Calculated properties

GaN (gallium mononitride), -1.5% biaxial strain parallel to (0001)
functional: DFT-PBEsol
static ε_r: 10.1
lab value: unstrained GaN (P63mc): static permittivity = 8.9 (300 K)

BaZnF4 [Cmc21]
functional: DFT-r2SCAN
static ε_r: 12.1

InAl3As4 [P-43m], [110] axis strained uniaxially by -0.5%
functional: DFT-PBE
remark: doubtful
static ε_r: 13.1

1T-hafnium(IV) sulfide [P-3m1], -0.5% biaxial strain parallel to (0001)
functional: PBE+D3(BJ)
static ε_r: 30.3
lab value: unstrained HfS2 (CdI2 type, P-3m1): static permittivity = 23.1 (in the basal plane, 298 K, from oscillator fit to reflectance, infrared reflectance)

AlPS4 (aluminium thiophosphate) [P-42c]
functional: PBE+D3(BJ)
static ε_r: 6.2

ZnMg7O8 [P2/m], +1.5% biaxial strain parallel to (010)
functional: DFT-PBE
static ε_r: 13.4

willemite-II trisilicon tetranitride, 5 GPa
functional: DFT-PBE
static ε_r: 9.4
lab value: Si3N4 (amorphous) at ambient pressure: static permittivity = 7 (low-frequency)

K5AgS3 [P-62m], +3% biaxial strain in the (0001) plane, other dimensions held
functional: DFT-PBEsol
remark: doubtful
static ε_r: 10.7

SrKCO3F [P-6m2]
functional: DFT-r2SCAN
static ε_r: 11.1

hexagonal La2O2S [P-3m1]
functional: DFT-PBEsol
static ε_r: 16.3

CaTiO3 (calcium titanium trioxide) [P4mm], using the PbTiO3 cell parameters
functional: DFT-PBEsol
remark: doubtful
static ε_r: 37.4
lab value: unstrained CaTiO3 (perovskite, Pnma): static permittivity = 160 (ceramic, 298 K)

Li5NCl2 [R-3m], [1-100] axis strained uniaxially by -1.5%
functional: DFT-r2SCAN
static ε_r: 9.5

LuOCl (lutetium oxide chloride) [P4/nmm]
functional: DFT (LDA)
static ε_r: 16.7

tetragonal potassium metaniobate, -2.4% (001) biaxial strain, out-of-plane dimension fixed
functional: DFT-PBE
static ε_r: 83.8
lab value: unstrained KNbO3 (Amm2): static permittivity = 700 (293 K, approximate value)

CdZnS2 [P3m1]
functional: DFT-PBEsol
static ε_r: 9.4

CuK5Sb2 [R-3m]
functional: r2SCAN+D3(BJ)-ATM
static ε_r: 12.0

Cs2BrI [P4/mmm]
functional: DFT-PBE
static ε_r: 9.6

Al4GaP5 [Imm2], 1 GPa
functional: DFT-PBEsol
static ε_r: 10.9

Al2Ga2GeO8 [C2/m], using the Ga2Al2SiO8 cell parameters
functional: DFT-PBEsol
static ε_r: 9.4

AlInSc2N4 [C2/m]
functional: DFT-PBE
static ε_r: 49.0

ScAlO3 [R3c], +3% biaxial strain in the (0001) plane
functional: DFT-PBEsol
static ε_r: 18.2

ZnMgO2 [R-3m], [1-100] axis strained uniaxially by -1.6%
functional: DFT-PBEsol
static ε_r: 16.0

LiH [Fm-3m], +1% biaxial strain in the (001) plane
functional: DFT-PBEsol
static ε_r: 14.7
lab value: unstrained LiH (Fm-3m): static permittivity = 12.9

sinoite (disilicon dinitride oxide), -4.5% (001) biaxial strain, out-of-plane dimension fixed
functional: DFT-PBEsol
static ε_r: 6.3
lab value: unstrained Si2N2O (orthorhombic, Cmc21): static permittivity = 6.1 (ceramic, sintered with Li2O additive)

cubic BaZrO3 [Pm-3m], +1.6% biaxial strain in the (110) plane
functional: DFT (LDA)
static ε_r: 78.5
lab value: unstrained BaZrO3 (perovskite, Pm-3m): static permittivity = 43 (298 K)

AgAlO2 [P63/mmc], +3% biaxial strain in the (0001) plane
functional: DFT-PBEsol
static ε_r: 10.5

BaTiO3 (barium metatitanate) [Pm-3m], using the SrTiO3 cell parameters
functional: DFT-PBEsol
static ε_r: 292.1
lab value: unstrained BaTiO3 (cubic, Pm-3m): static permittivity = 1610 (448 K, at 1 MHz)

RbO4I [I4_1/a]
functional: DFT-PBE
static ε_r: 5.9

wurtzite boron nitride, -3% biaxial strain parallel to (0001)
functional: DFT-PBEsol
static ε_r: 6.5
lab value: unstrained BN (phase not stated): static permittivity = 4 (ceramic, at 1 MHz)

RbAuSe [Cmcm], +1.5% biaxial strain in the (001) plane
functional: DFT-PBEsol
static ε_r: 8.6

smithsonite (zinc(II) carbonate) [R-3c], +0.5% biaxial strain parallel to (0001)
functional: DFT-PBEsol
static ε_r: 10.1
lab value: unstrained ZnCO3 (R-3c): static permittivity = 9.58 (powder, coaxial line at 900 MHz)

Bi2YO4Cl [P4/mmm]
functional: DFT-PBEsol
static ε_r: 24.5